Simulation summary

compound, space group, case, measured, method, result
RuIrSe4, "Pnma, No. 62", -, -, r2SCAN+rVV10, formation energy -0.43 eV/atom
WNi3Cu2, "Pmmn, No. 59", -, -, r²SCAN, formation energy -0.03 eV/atom
La2CuGaAl6, "P4mm, No. 99", -, -, r²SCAN, bulk modulus 81 GPa
ordered GaAs0.8P0.2, "I-4m2, No. 119", -, "GaAs0.8P0.2 (alloy, F-43m): band gap = 1.65 eV (300 K, direct, electroreflectance)", r2SCAN+rVV10, theoretical band gap 1.27 eV
Al2Se3, "Cmc2_1, No. 36", nonmagnetic calculation, Al2Se3 (Cc): volume = 24.63 Å³/atom (diffraction), r2SCAN+rVV10, volume 22.9 Å³/atom
Li2Mn3Ga2Te8, "F222, No. 22", -, -, r²SCAN, density 4.78 g/cm³; cohesive energy 2.98 eV/atom
rocksalt GeSe, -, (100) facet, -, PBEsol, surface energy 0.25 J/m2
VCu2Zn, "P4/mmm, No. 123", -, -, r²SCAN, density 8.01 g/cm³; energy above competing phases 10 meV/atom; cohesive energy 3.54 eV/atom; states at Fermi level 0.41 per eV per atom
ScZr3N5, "P-1, No. 2", -, -, r2SCAN+rVV10, net magnetic moment 0.00 μB/atom
Co3Si5, "I4/m, No. 87", (132) facet, -, r²SCAN, surface energy 1.78 J/m2
tetragonal perovskite SrZrO3, -, -, -, r²SCAN, net magnetic moment 0.00 μB/atom
BiPtTiO6, "Pna2_1, No. 33", -, -, r2SCAN+rVV10, largest atomic moment 0.14 μB; magnetisation 0.07 T; size of the spin polarisation at Fermi level 20 %; lead of parallel spins over the best other order 4 meV per magnetic atom